Calculated properties

At the DFT-PBEsol level, Ga$_{2}$YLaO$_{6}$ (P4/mmm, No. 123) (P = 3 GPa) shows a volume per atom of 11.1 Å³ per atom. At the DFT-r2SCAN level, TaN (I4$_{1}$md, No. 109) ((001)-plane biaxial strain: +2%) (remark: doubtful) shows an electron effective mass m* of 0.54 m₀. According to PW91+U, MgZnSn2O6 (R3) (remark: doubtful) has a directionally averaged hole effective mass (harmonic mean) of 2.771 m₀. At the DFT-PBE level, CuCdCl$_{4}$ (I-4, No. 82) shows a net magnetization of 0.16 μB per atom. According to LDA (VWN), Nb2CN (R-3m) (remark: doubtful: it includes the strain energy of another functional's geometry) has an energy difference ΔE with respect to the P4/mmm ordered configuration of -22.33 meV/atom. According to RPBE, Li$_{3}$PSeS$_{3}$ (Aem2, No. 39) (remark: doubtful: it includes the strain energy of another functional's geometry) has a formation energy per atom of -0.84 eV atom⁻¹. According to RPBE, InTaScC (P3m1, No. 156) (P3m1 configuration, 17% heteroatomic pairs) (remark: doubtful: it includes the strain energy of another functional's geometry) has a total energy minus that of the P-6m2 configuration in which 33% of pairs are unlike of 33.55 meV/atom. At the DFT-PBEsol level, SnSi$_{7}$ (P-43m, No. 215) ([110] axis strained uniaxially by +1%) shows an energy difference ΔE with respect to the unstrained lattice of 0.895 meV/atom and a σ (uniaxial, tension positive) of 1.325 GPa. At the HSE06@PBE level, a 2D sheet of SnSSe (remark: doubtful: the step to a band edge, which was taken from another method's bands, may not hold here) shows a calculated E$_{g}$^dir of 0.792 eV. According to DFT-PBEsol, Pb2SSe (R-3m) (at 1.5 GPa) (remark: without LO-TO splitting) has a highest optical phonon frequency at Γ of 195 cm⁻¹. According to rSCAN, In$_{8}$PdAu (C222, No. 21) (remark: doubtful: the k-mesh, or the interpolation on it, may be too coarse) has an electronic DOS in a window of about ±0.2 eV centered on the Fermi energy of 0.434 states/eV per atom. At the PBE+D3(BJ) level, Sn$_{2}$TiS$_{5}$Se (P3m1, No. 156) ([0001] axis strained uniaxially by +2.25%) shows an energy difference ΔE with respect to the unstrained lattice of 0.622 meV/atom and a σ (uniaxial, tension positive) of 0.658 GPa. At the DFT-PBEsol level, AlCu$_{2}$Ir (R3m, No. 160) (P = 5 GPa) shows an electronic DOS in a window of about ±0.2 eV centered on the Fermi energy of 0.441 states/eV per atom. According to rev-vdW-DF2, SnMgO$_{2}$ (P4mm, No. 99) (remark: doubtful) has a directionally averaged hole effective mass (harmonic mean) of 2.652 m₀. At the DFT-PBE level, ZrSiO$_{4}$ (Pmma, No. 51) shows a volume per atom of 23.4 Å³ per atom. When ZrSiO4 (I41/amd) is measured, the volume is 10.94 Å³/atom (diffraction). At the PET-OMat-S (machine-learned potential) level, In$_{2}$BAlN$_{4}$ (Pm, No. 6) (remark: without LO-TO splitting) shows a highest optical phonon frequency at Γ of 984 cm⁻¹. According to PET-MAD-S 1.6 (machine-learned potential), BiSbS$_{4}$ (P-6m2, No. 187) has a formation energy per atom of 0.06 eV atom⁻¹. According to LAK, ZrSnGe4Si2O16 (Cm) has an electron effective mass m* of 0.36 m₀. According to DFT-PBE, Al$_{2}$Ga$_{4}$P$_{3}$As$_{3}$ (P3m1, No. 156) (constrained to the In$_{4}$Al$_{2}$P$_{3}$As$_{3}$ lattice) has a modulus of rigidity (Hill average) of 35.16 GPa, an E$_{Hill}$ of 76.13 GPa, a stiffness matrix element C11 of 81.04 GPa, a stiffness matrix element C12 of 9.75 GPa, a stiffness matrix element C13 of 0.91 GPa and a stiffness matrix element C33 of 88.35 GPa. At the DFT-PBEsol level, Nb (Im-3m, No. 229) shows an electronic DOS in a window of about ±0.2 eV centered on the Fermi energy of 1.475 states/eV per atom, a Fermi velocity averaged over the Fermi surface of 5.752 10⁵ m/s and an energy difference ΔE with respect to the P6/mmm phase of -211.1 meV/atom. At the DFT-PBEsol level, Pt$_{2}$Mn$_{5}$Re (Amm2, No. 38) shows a longest Pt–neighbour distance in the first coordination sphere of 2.693 Å. According to DFT-PBEsol, NiPtFe$_{2}$ (Cmmm, No. 65) (ε = -3% along [001], all other strain components zero) has a calculated energy band gap of 0.00 eV. At the DFT-PBE level, Mg$_{2}$PBr (P3m1, No. 156) ((0001)-plane biaxial strain: -3.6%) shows a volume per atom of 22.1 Å³ per atom. According to SCAN, TiAlSnLaO$_{6}$ (F-43m, No. 216) ([111] axis strained uniaxially by -1%) has a calculated energy band gap of 1.90 eV. At the r2SCAN+SOC level, alpha-Zr (P6$_{3}$/mmc, No. 194) shows a volume per atom of 23.5 Å³ per atom. In the lab, it shows a volume of 23.28 Å³/atom (diffraction). At the DFT-PBEsol level, ZrO2 (Pca21) (remark: doubtful) shows an electron effective mass m* of 1.80 m₀. According to HSE03, a sheet of ZrSnS2Se2 (-1% uniaxial strain along a shortest lattice vector) (remark: doubtful) has an ionization energy of 6.27 eV. According to DFT-PBEsol, a 2D sheet of PI$_{3}$ has an electron effective mass m* of 0.43 m₀. At the PET-OMat-S (machine-learned potential) level, L12 Ni$_{3}$Fe (Pm-3m, No. 221) shows a volume per atom of 11.0 Å³ per atom. As measured, it has a volume of 11.14 Å³/atom (diffraction). At the PET-MAD-S 1.6 (machine-learned potential) level, a 2D sheet of SnHfSe$_{4}$ (constrained to the HfSnS$_{4}$ lattice) shows a frequency of the lowest Γ-point optical mode (negative values denote imaginary frequencies) of 53.30 cm⁻¹. At the PBE+D4 level, AlInSb$_{2}$ (P-4m2, No. 115) ([001] axis strained uniaxially by +0.8%) shows a frequency of the lowest Γ-point optical mode (negative values denote imaginary frequencies) of 44.59 cm⁻¹. According to PBE+U, Na2CaCrF7 (Ima2) has a lattice parameter a of 11.16 Å, a unit cell dimension b of 7.649 Å and a c-axis length of 7.884 Å.